Calculated properties

| formula | symmetry | system | theory | remark | result | experiment |
|---|---|---|---|---|---|---|
| rutile SnO2 | - | - | DFT-LDA | - | average volume per atom 12 A^3/atom | volume 11.91 Å³/atom (diffraction) |
| wurtzite GaAs | P63mc | - | WC | - | frequency of the lowest Γ-point optical mode (negative values denote imaginary frequencies) 52.51 cm-1 | - |
| BaGeF6 | R-3m | (0001)-plane biaxial strain: +2.4% | GGA-PBE | without LO-TO splitting | highest-frequency Γ mode without LO–TO splitting 584 cm-1 | - |
| CsW2O6 | Fd-3m | - | DFT-LDA | doubtful: it includes the strain energy of another functional's geometry | formation energy per atom -2.6 eV atom⁻¹ | - |
| ordered Sc0.25Ga0.25Al0.5N | P3m1 | - | GW (G₀W₀@PBE) | - | calculated Eg^dir 4.151 eV | - |
| TaNb2VC2 | Cm | +1.2% [100] uniaxial strain | r2SCAN meta-GGA | - | distance from Ta to its farthest first-shell neighbor 2.167 angstrom; mean transverse strain ε_trans -0.414 % | - |
| K2PdC2 | P-3m1 | - | GGA-PBEsol | - | electron band mass 0.37 m_0 | - |
| Na3PtMnO4 | Cmcm | - | PBE+U | - | formation energy per atom -1.6 eV atom⁻¹ | - |